Simulation summary

Compound, Space group, Case, Theory, Result, experiment
VWS2Se2, -, sheet, r²SCAN, average DOS within approximately ±0.2 eV of the Fermi level 0.486 states/eV per atom, -
hexagonal MoNbS4, P-6m2, -, rVV10, average DOS within approximately ±0.2 eV of the Fermi level 0.487 states/eV per atom; Hill shear modulus 28.30 GPa; VRH Young's modulus 72.58 GPa; elastic constant C11 183.0 GPa; elastic constant C12 59.58 GPa; elastic constant C13 11.66 GPa, -
1T-molybdenum(IV) telluride, P-3m1, at a pressure of 1 GPa, optB88-vdW, average DOS within approximately ±0.2 eV of the Fermi level 0.388 states/eV per atom; Fermi velocity averaged over the Fermi surface 3.350 10⁵ m/s, -
monoclinic Ni2PI, Cm, "biaxial ε∥ = +2.4%, (001) plane", PBE, average DOS within approximately ±0.2 eV of the Fermi level 0.685 states/eV per atom; strain energy per atom 11.01 meV atom⁻¹; average in-plane stress (tensile positive) 3.935 GPa, -
Ga3N2As, P3m1, -, LDA, average DOS within approximately ±0.2 eV of the Fermi level 0.109 states/eV per atom, -
monoclinic Ag5CuSn2, Pm, -3% uniaxial deformation along [100], PBE, average DOS within approximately ±0.2 eV of the Fermi level 0.261 states/eV per atom; strain energy per atom 3.675 meV atom⁻¹; axial stress under uniaxial loading (tensile positive) -1.886 GPa, -
rhombohedral TiTaC2, R-3m, lattice parameters set to HfTaC2 values, PBEsol, average DOS within approximately ±0.2 eV of the Fermi level 0.329 states/eV per atom; Fermi velocity averaged over the Fermi surface 6.311 10⁵ m/s, -
tetragonal RuPd, P4/mmm, -, r²SCAN, average DOS within approximately ±0.2 eV of the Fermi level 1.427 states/eV per atom; Fermi velocity averaged over the Fermi surface 4.063 10⁵ m/s, -
AuCu3-type ScPd3, -, -, PBE, average DOS within approximately ±0.2 eV of the Fermi level 0.640 states/eV per atom; Fermi velocity averaged over the Fermi surface 3.740 10⁵ m/s; Hill shear modulus 61.54 GPa; VRH Young's modulus 161.7 GPa; elastic constant C11 197.3 GPa; elastic constant C12 118.7 GPa, -
α-zirconium, P6_3/mmc, [0001]–[1-100] shear strain: +1.12%, PBEsol, average DOS within approximately ±0.2 eV of the Fermi level 1.016 states/eV per atom; Fermi velocity averaged over the Fermi surface 3.326 10⁵ m/s; strain energy per atom 0.209 meV atom⁻¹; shearing stress (τ) 0.261 GPa, -
titanium(III) oxide chloride, -, "sheet, lattice parameters set to VOCl values", optB86b-vdW, average DOS within approximately ±0.2 eV of the Fermi level 0.469 states/eV per atom, -
In2O, Pn-3m, -, rSCAN, average DOS within approximately ±0.2 eV of the Fermi level 0.415 states/eV per atom, -
orthorhombic YVO3, Imma, "+2% uniaxial deformation along [010], cell otherwise fixed", PBEsol, average DOS within approximately ±0.2 eV of the Fermi level 0.530 states/eV per atom; spin polarization ratio near the Fermi energy 99.43 %; maximum spin magnetic moment on a single atom 1.772 μ_B; strain energy per atom 3.235 meV atom⁻¹; axial stress under uniaxial loading (tensile positive) 5.061 GPa, "unstrained YVO3 (low-temperature perovskite phase (below 75 K), Pnma): ordered moment 1.72 μB (single crystal, for V, neutron diffraction magnetic refinement)"
Pt3Co2Al5, C2/m, -, rSCAN, average DOS within approximately ±0.2 eV of the Fermi level 0.373 states/eV per atom, -
orthorhombic Ru3Cu, Pmm2, lattice parameters set to Ru3Pt values, r²SCAN, average DOS within approximately ±0.2 eV of the Fermi level 1.293 states/eV per atom; Fermi velocity averaged over the Fermi surface 2.707 10⁵ m/s, -
cubic TaRuZn2, Fm-3m, -, WC, average DOS within approximately ±0.2 eV of the Fermi level 0.433 states/eV per atom; Fermi velocity averaged over the Fermi surface 4.929 10⁵ m/s, -